First-principles data

With LDA, we obtain for MgZn₂O₃ (Imm2, no. 44) (biaxially strained by -1.6% in the (001) plane) a volume of 11.4 Å³ per atom.
Calculations on IrPtNi₂Si₄ (Pm, no. 6) (+1% strain applied along the [001] axis) with PBEsol yield a volume of 13.3 Å³ per atom.
Calculations on Bi2Sb2S3Se3 (R3m) (at 2 GPa) with PET-OMat-S+D3(BJ) (machine-learned potential) yield a volume of 24.8 Å³ per atom.
With PBE, we obtain for Nb3MoCo12 (P4/mmm) (+1% biaxial strain in the (001) plane) a volume of 12.0 Å³ per atom.
With SevenNet-0 (machine-learned potential), we obtain for Sr₂TiNbO₆ (I4/m, no. 87) (biaxially strained by +3% in the (001) plane) a volume of 13.4 Å³ per atom.
With PET-OMat-S (machine-learned potential), we obtain for CoNi4Si10 (I4/mmm) (+2% biaxial strain in the (001) plane) a volume of 13.3 Å³ per atom.
Calculations on Sr2TiGeO6 (Fm-3m) with PBEsol yield a volume of 11.4 Å³ per atom.
Calculations on ordered Mg₀.₂₅Zn₀.₇₅O (P3m1, no. 156) with rigid-ion Morse (force field) yield a volume of 11.7 Å³ per atom.
With PBE, we obtain for LaYAl2O6 (R32) (-1% uniaxial strain along [0001]) a volume of 10.7 Å³ per atom.
Calculations on P2Se (I41/amd) with PET-OMAD-S (machine-learned potential) yield a volume of 16.9 Å³ per atom.
With r2SCAN, we obtain for In₅ScN₆ (P31m, no. 157) a volume of 15.4 Å³ per atom.
With MACE-MPA-0 (machine-learned potential), we obtain for VMoN2 (P-6m2) (+1.5% uniaxial strain along [11-20]) a volume of 9.5 Å³ per atom.
With r2SCAN, we obtain for Ba₃HfTi₂O₉ (Pmm2, no. 25) (-0.8% strain applied along the [010] axis) a volume of 13.5 Å³ per atom.
Calculations on HfWO₅ (I4mm, no. 107) (pressurized to 8 GPa) with PET-OMAD-S (machine-learned potential) yield a volume of 18.0 Å³ per atom.
Calculations on TiIrAl (P3m1, no. 156) with PET-OMat-S (machine-learned potential) yield a volume of 15.3 Å³ per atom.
With GFN1-xTB (tight binding), we obtain for 3R-WSe₂ (R3m, no. 160) (remark: doubtful: it relaxed to a cell whose proportions differ from the given one's by over 8%) a volume of 18.7 Å³ per atom. As measured, WSe2 (P63/mmc) has a volume of 20.26 Å³/atom (diffraction).
With PET-OMat-S (machine-learned potential), we obtain for BeSc₃PS₄ (P4̄3m, no. 215) a volume of 19.9 Å³ per atom.
With PET-OMAD-S (machine-learned potential), we obtain for TaC (P3m1, no. 156) a volume of 13.8 Å³ per atom. Measurements on TaC (Fm-3m) find a volume of 11.04 Å³/atom (diffraction).
Calculations on SnSi3CGe3 (Cm) (+1% uniaxial strain along [100]) with PBEsol yield a volume of 19.4 Å³ per atom.
With rVV10, we obtain for ordered Sn₀.₆₂₅Ge₀.₃₇₅O (P4mm, no. 99) (P4mm ordering, 50% unlike pairs) a volume of 17.3 Å³ per atom.
With PET-OMat-S+D3(BJ) (machine-learned potential), we obtain for Ba₂LaRuO₆ (R3̄, no. 148) a volume of 15.8 Å³ per atom. Experimentally, Ba2LaRuO6 (P-1) has a volume of 15.59 Å³/atom (diffraction).
Calculations on InB₂N₂Sb (Cm, no. 8) (pressurized to 9 GPa) with PET-MAD-S 1.6 (machine-learned potential) (remark: doubtful: it relaxed to a cell whose proportions differ from the given one's by over 8%) yield a volume of 13.7 Å³ per atom.
With LDA, we obtain for Mn (Im-3m) a volume of 10.1 Å³ per atom. When Mn (I-43m) is measured, the volume is 12.20 Å³/atom (diffraction).
With PBEsol, we obtain for ordered Ta₀.₇₅Nb₀.₂₅C (C2/m, no. 12) a volume of 11.0 Å³ per atom.
Calculations on Zn₄As₂Se (P6̄m2, no. 187) with PBEsol yield a volume of 23.3 Å³ per atom.
With PBE, we obtain for ScInO₃ (R32, no. 155) (biaxially strained by -1.5% in the (0001) plane) a volume of 12.4 Å³ per atom.
With PBE, we obtain for HfSnGeSi₃N₈ (Pm, no. 6) (pressurized to 1.5 GPa) a volume of 12.7 Å³ per atom.
With PBE, we obtain for LuOs₃B₂ (P6/mmm, no. 191) a volume of 13.3 Å³ per atom. In the lab, LuOs3B2 (P6/mmm) shows a volume of 13.16 Å³/atom (diffraction).
Calculations on W5Mo2 (C2/m) with PBE yield a volume of 16.1 Å³ per atom.
With r2SCAN, we obtain for BaSi₆N₈ (Imm2, no. 44) a volume of 12.0 Å³ per atom.
Calculations on Nb₃MoCrN₅ (P3m1, no. 156) (pressurized to 6 GPa) with PET-MAD-S 1.6 (machine-learned potential) yield a volume of 10.0 Å³ per atom.
Calculations on Tl2Ga2SeTe3 (Cmcm) with PBEsol yield a volume of 28.5 Å³ per atom.